{"formula": "Cs2CaMn2Te4", "sg": "C2/m, #12", "xc": "GGA-PBEsol", "largest spin moment on one atom [μB]": 3.938}
{"formula": "cesium cobalt trichloride", "sg": "P6_3/mmc, #194", "case": "(0001) plane strained biaxially by +2.25%", "xc": "HSE03", "largest spin moment on one atom [μB]": 2.664, "experiment": "CsCoCl3 (P63/mmc): ordered moment 3.11 μB (for Co, extrapolated to 0 K, by neutron diffraction, on a single crystal)"}
{"formula": "Fe2I5Br", "sg": "Cm", "xc": "r2SCAN+rVV10", "largest spin moment on one atom [μB]": 3.857}
{"formula": "rhombohedral bismuth ferrite", "case": "shear strain of +5.4% between the [0001] and [11-20] directions", "xc": "r²SCAN", "largest spin moment on one atom [μB]": 3.869, "energy relative to the unstrained cell [meV/atom]": 3.771, "shear stress [GPa]": 1.796, "experiment": "unstrained BiFeO3 (perovskite, R3c): ordered moment 3.7 μB (for Fe, neutron diffraction)"}
{"formula": "La2CoCrO6", "sg": "R-3, #148", "xc": "PBE+U", "largest spin moment on one atom [μB]": 2.890}
{"formula": "Rb2CoF6", "sg": "Fm-3m, #225", "case": "under uniaxial strain of -3.6% in the [001] direction, other dimensions fixed", "xc": "r2SCAN+rVV10", "largest spin moment on one atom [μB]": 3.460, "energy relative to the unstrained cell [meV/atom]": 2.458, "uniaxial stress, positive in tension [GPa]": -1.389}
{"formula": "MnNiGe", "sg": "P6_3/mmc, #194", "case": "up-up-down-down magnetic structure", "xc": "GGA-PBEsol", "largest spin moment on one atom [μB]": 2.751, "energy relative to the parallel start [meV per Mn atom]": 24.63, "density of states within about 0.4 eV of the Fermi level [states/eV per atom]": 0.729}
{"formula": "CaPr2Sc2O7", "sg": "I4/mmm", "case": "on the lattice of SrPr2Sc2O7", "xc": "r²SCAN", "largest spin moment on one atom [μB]": 1.820}
{"formula": "CdNi2Br6", "sg": "P-31m, #162", "xc": "DD-r2SCANH", "largest spin moment on one atom [μB]": 1.637}
{"formula": "MgNbFeAl", "sg": "F-43m, #216", "case": "using the MgNbRuAl cell parameters", "xc": "GGA-PBEsol", "largest spin moment on one atom [μB]": 0.000, "Poisson's ratio (Hill average)": 0.324, "longitudinal speed of sound in a polycrystal [km/s]": 5.601, "transverse speed of sound in a polycrystal [km/s]": 2.861, "elastic Debye temperature [K]": 384.6}
{"formula": "Cr3GaHfSe8", "sg": "R3m, #160", "case": "FM configuration", "xc": "r²SCAN", "largest spin moment on one atom [μB]": 2.891}
{"formula": "MnAlSn", "sg": "P4/nmm, #129", "case": "FM configuration", "xc": "GAM", "largest spin moment on one atom [μB]": 3.242}
{"formula": "Y6IrS12", "sg": "R-3, #148", "xc": "GGA-PBEsol", "remark": "doubtful: two programs disagree under PBEsol", "largest spin moment on one atom [μB]": 0.341}
{"formula": "V3Se2Te4", "sg": "P-6m2, #187", "xc": "r²SCAN", "largest spin moment on one atom [μB]": 1.292}
{"formula": "cesium hexafluoromanganate(IV)", "sg": "P-3m1, #164", "case": "(0001) plane strained biaxially by -1%", "xc": "vdW-DF-cx", "largest spin moment on one atom [μB]": 2.615}
{"formula": "silver chromium thiophosphate", "sg": "P2/c, #13", "case": "+2.4% uniaxial strain parallel to [001]", "xc": "LAK", "remark": "not the ground state", "largest spin moment on one atom [μB]": 3.038}